DFT results

HSE06 gives PtLiAgSb in F-43m a theoretical band gap of 0.00 eV.

PBEsol gives tetragonal Ba₂ScO₄ in No. 139 a bulk modulus of 101 GPa.

r2SCAN+SOC gives Zr4Cu in I4/mmm (on the lattice of Zr4Ag) a density of states within about 0.2 eV of the Fermi level of 0.992 states/eV per atom.

SevenNet-0 (machine-learned potential) gives hexagonal GdNiAs in No. 194 a bulk modulus of 100 GPa.

PET-MAD-S 1.6 (machine-learned potential) predicts that V5Au in Cmmm has a lowest optical phonon at the zone centre (negative if imaginary) of 112.7 cm⁻¹.

AM05 gives rhombohedral Mg₂CdHg₄S₇ in No. 160 (+0.5% biaxial strain parallel to (0001)) an energy relative to the unstrained cell of 0.366 meV/atom and a mean in-plane stress, positive in tension of 0.461 GPa.

PBEsol predicts that tetragonal TiPtCu₂ in No. 123 (in the HfPtCu₂ lattice) has a net magnetic moment of 0.19 μB per atom.

PBEsol+DMFT gives orthorhombic W₃Mo in No. 65 a largest lasting moment of a d shell in the paramagnet of 0.081 μB, a largest instantaneous moment of a d shell of 1.728 μB and a mass enhancement of the quasiparticles of 1.028.

PET-OMAD-S (machine-learned potential) predicts that orthorhombic Sr₂AgHg in No. 38 (remark: without LO-TO splitting) has a highest zone-center phonon frequency of 118 cm⁻¹.

PBEsol predicts that Ba3CaSe4 in Cmmm has a volume of 32.7 Å³ per atom.

PBEsol gives monoclinic In₃AlN₂P₂ in No. 8 a volume of 18.7 Å³ per atom.

r2SCAN predicts that Ti3VC2Ga2 in P3m1 (remark: doubtful) has an electron-phonon coupling constant λ of 0.431.

r2SCAN predicts that Ca3MgPNI2 in Pm has a mean electron effective mass of 0.50 electron masses.

In experiments on Mo2N (I41/amd), the volume is 11.76 Å³/atom (diffraction). r2SCAN gives orthorhombic dimolybdenum nitride (Mo₂N) in No. 59 a volume of 12.0 Å³ per atom.

PET-OMat-S (machine-learned potential) gives trigonal Li₂SrSe₂ in No. 164 a bulk modulus of 37 GPa.

HISS gives Ti3Ir2CoAl3 in P-62m a net magnetic moment of 0.03 μB per atom.

r2SCAN+D3(BJ) gives monoclinic tetracyanoethylene (C₆N₄) in No. 14 (at a pressure of 1.5 GPa) a theoretical smallest direct gap of 2.122 eV.

r2SCAN gives orthorhombic NaBiHf₂O₆ in No. 44 (-1% [001] uniaxial strain) a theoretical smallest direct gap of 3.743 eV.

MACE-MPA-0 (machine-learned potential) gives tetragonal Mo₂AlRh in No. 139 (remark: without LO-TO splitting) a highest zone-center phonon frequency of 233 cm⁻¹.

HSE06 predicts that hexagonal NaZnP in No. 187 has a theoretical band gap of 1.18 eV.

TPSSh predicts that In5AlSb6 in P-4m2 has a theoretical band gap of 0.54 eV.

PBEsol gives cubic CaCd₂La in No. 225 a density of states within about 0.2 eV of the Fermi level of 0.715 states/eV per atom, a mean Fermi velocity of 4.539 10⁵ m/s, a shear modulus (Hill average) of 23.10 GPa, a Young's modulus (Hill average) of 59.26 GPa, an elastic constant C11 of 63.43 GPa and an elastic constant C12 of 36.52 GPa.

LDA predicts that tetragonal SrCuZn in No. 129 has a density of states within about 0.2 eV of the Fermi level of 0.572 states/eV per atom.

r2SCAN gives Mg3TaIr4 in P4/mmm a resistivity from phonons at 300 K (in the basal plane) of 5.442 μΩ cm, a resistivity from phonons at 300 K (along c) of 3.230 μΩ cm, an electron-phonon coupling constant λ of 0.115 and an electrons' mean free path at 300 K of 38.29 nm.